* trigonal LiYTe₂ (P3m1): WC theoretical direct gap Eg,dir 2.080 eV
* orthorhombic NbV₃Ni₈ (Immm), +0.5% equibiaxial strain in (001): GGA-PBEsol average volume per atom 11.7 Å^3/atom
* LuCuSi (P63mc), +3% biaxial strain in the (0001) plane: r²SCAN+SOC average volume per atom 17.5 Å^3/atom; vs observed: unstrained LuCuSi (P63/mmc): volume = 17.33 Å³/atom (diffraction)
* trigonal AgAlSe₂ (P3m1), +0.5% axial strain in the [11̄00] direction: DD-RSH-CAM theoretical bandgap 1.91 eV; vs observed: unstrained AgAlSe2 (I-42d): band gap = 2.55 eV
* rhombohedral MgLa₂GeO₆ (R3̄), +1% axial strain in the [112̄0] direction: HSE12+SOC average volume per atom 11.6 Å^3/atom
* half-Heusler HfRhBi: DFT-LDA directionally averaged hole effective mass (harmonic mean) 0.245 m_0, Voigt–Reuss–Hill shear modulus 57.69 GPa, Young's modulus (Voigt–Reuss–Hill average) 153.6 GPa, elastic constant C11 230.5 GPa, elastic constant C12 111.5 GPa
* orthorhombic KRbZnSe₂ (Ima2): r²SCAN+D3(BJ) me* 0.26 m_0
* cubic ScRhNiIn (F4̄3m): PET-OMat-S (machine-learned potential) average volume per atom 16.3 Å^3/atom
* zinc-blende SiGe (F-43m), +1.2% shear strain between [001] and [110]: PET-MAD-S 1.6 (machine-learned potential) energy difference ΔE with respect to the unstrained lattice 0.542 meV atom⁻¹, σ_shear 0.689 GPa
* monoclinic ordered BeZn₂SeTe₁.₅S₀.₅ (Cm): r²SCAN me* 0.17 m_0
* Nb4CuIn (I422): HSE formation energy 0.22 eV/atom
* MoSi2-type Au2Al (I4/mmm), +0.5% biaxial strain in the (001) plane: HSE (remark: without LO-TO splitting) top zone-centre optical mode 187 cm-1
* Sr6SiGeO2 (Imm2): revPBE0 average volume per atom 26.1 Å^3/atom
* rhombohedral ZrS₂ (R3̄m): r²SCAN+D3(BJ) (remark: without LO-TO splitting) top zone-centre optical mode 353 cm-1; vs observed: ZrS2 (1T trigonal (phase I), P-3m1): highest zone-centre phonon = 332.7 cm⁻¹ (powder, Raman scattering)
* monoclinic ordered YScSe₁.₅S₀.₅ (Pm), (001)-plane biaxial strain: -3%, cell clamped out of plane: r²SCAN average nearest-neighbor distance 2.633 Å, minimum first-shell distance around Y 2.702 Å, longest Y–neighbour distance in the first coordination sphere 2.907 Å
* hexagonal SiC (P6̄m2), at a pressure of 1 GPa: r²SCAN+rVV10 relative change in volume ΔV/V0 -3.103 %